{"formula": "hexagonal La2O3", "sg": "P-3m1", "measured": "La2O3 (Ia-3): volume = 18.62 Å³/atom (diffraction)", "xc": "r2SCAN", "atomic volume [Å³ per atom]": 16.4}
{"formula": "RbZnSb", "sg": "P63/mmc", "case": "(0001) surface", "xc": "r2SCAN+rVV10", "remark": "about 2.4 eV more on a face of like energy", "semilocal ionisation potential IP = E_vac − E_V [eV]": 1.15, "χ (semilocal DFT) [eV]": 0.22}